Calculated properties

| Formula | Symmetry | System | Method | Remark | Result | experiment |
|---|---|---|---|---|---|---|
| θ-aluminum(III) oxide | - | -0.8% biaxial strain in the (001) plane | LDA | - | mean electron effective mass 0.39 electron masses | - |
| 1T-HfS2 | P-3m1 | - | optB88-vdW | without LO-TO splitting | highest zone-center phonon frequency 327 cm⁻¹ | highest zone-centre phonon 336 cm⁻¹ (single crystal, Raman scattering) |
| Zn$_{8}$S$_{7}$Se | P3m1 | at 20 GPa | PBEsol | - | change in volume -16.14 % | - |
| wurtzite indium monophosphide | P6$_{3}$mc | +1% uniaxial strain along [0001] | GFN1-xTB (tight binding) | - | energy relative to the unstrained cell 0.827 meV/atom; uniaxial stress, positive in tension 1.002 GPa | - |
| B1 lead monoselenide | - | -0.8% biaxial strain in the (001) plane | PET-OMat-S (machine-learned potential) | without LO-TO splitting | highest zone-center phonon frequency 41 cm⁻¹ | unstrained PbSe (Fm-3m): zone-centre TO phonon 44 cm⁻¹ (300 K) |
| galena (lead monosulfide) | Fm-3m | - | GW (G₀W₀@LDA) | - | computed smallest direct gap 0.871 eV | smallest direct gap 0.41 eV (rocksalt, 300 K) |
| LaBiAl$_{2}$O$_{6}$ | P4/nbm | - | PBE | - | formation energy -2.68 eV per atom | - |
| HfFeSe | F-43m | -1.2% uniaxial strain along [111] | PBE | - | volume 16.3 Å³ per atom | - |
| Hf$_{4}$SSe$_{5}$Te$_{2}$ | Pm | on the lattice of Mo4SSe5Te2 | PBE+D3(BJ) | - | density of states within about 0.4 eV of the Fermi level 0.588 states/eV per atom | - |
| hcp Pt | P63/mmc | +4.5% biaxial strain in the (0001) plane | EAM (force field) | - | lowest optical phonon at the zone centre (negative if imaginary) 65.87 cm⁻¹ | - |
| CuAu-type NiPt | - | - | r2SCAN | - | net magnetic moment 0.64 μB per atom | NiPt (disordered, Fm-3m): saturation moment per atom 0.25 μB (disordered, vibrating sample magnetometer) |
| Sn3Si2C3 | P3m1 | - | PBEsol | - | formation energy 0.70 eV per atom | - |
| NbReS$_{2}$Se$_{2}$ | Cm | - | PET-MAD-S 1.6 (machine-learned potential) | doubtful: it includes the strain energy of another functional's geometry | formation energy -0.81 eV per atom | - |
| 1T-Li$_{2}$MnO$_{2}$ | - | +1% uniaxial strain along [0001] | SCAN | - | largest spin moment on one atom 4.513 μB | - |
| monoclinic MoHfSe4 | P2/m | - | LDA | - | density of states within about 0.2 eV of the Fermi level 0.597 states/eV per atom | - |
| PbH2GeO4 | I-42d | - | r2SCAN | - | density 6.161 g/cm³; mean distance to the nearest neighbour 1.453 Å; lattice constant a 7.390 Å; lattice constant c 6.827 Å; mean distance from the Pb site to its 8 nearest neighbours 2.684 Å | - |
| AuGa$_{3}$ | Amm2 | +4.5% biaxial strain in the (001) plane, other dimensions held | PBE | - | density of states within about 0.2 eV of the Fermi level 0.393 states/eV per atom | - |
| GeSi7 | Cm | at 2 GPa | GFN1-xTB (tight binding) | - | volume 21.8 Å³ per atom | - |
| Mg$_{3}$Sb$_{2}$As$_{2}$P$_{2}$ | Cmm2 | +0.5% uniaxial strain along [010] | r2SCAN | - | density of states within about 0.2 eV of the Fermi level 0.226 states/eV per atom; energy relative to the unstrained cell 0.043 meV/atom; uniaxial stress, positive in tension 0.171 GPa | - |
| Au2Na | Fd-3m | - | PBE | without LO-TO splitting | highest zone-center phonon frequency 192 cm⁻¹ | - |
| spinel cadmium aluminum sulfide | - | - | HSE06 | - | computed band gap 3.54 eV | CdAl2S4 (tetragonal, I-4): band gap 4.2 eV (approximate) |
| lithium nitrate | R-3c | - | PBEsol | - | lattice constant a 4.688 Å; lattice constant c 14.89 Å; density 2.424 g/cm³; mean distance to the nearest neighbour 1.435 Å; shortest distance from Li to its first shell of neighbours 2.132 Å; longest distance from Li to its first shell of neighbours 2.132 Å | a = 4.692, c = 15.215 Å (single crystal, single-crystal X-ray diffraction), density 2.38 g/cm³ (given as specific gravity) |
| CuBiO$_{2}$ | P4mm | - | r2SCAN+D4 | - | density of states within about 0.2 eV of the Fermi level 0.174 states/eV per atom; mean Fermi velocity 5.275 10⁵ m/s | - |
| SnGe$_{3}$Se$_{4}$ | Pm | -2% uniaxial strain along [100] | r2SCAN | doubtful | hole mass (harmonic mean over directions) 0.373 m_e | - |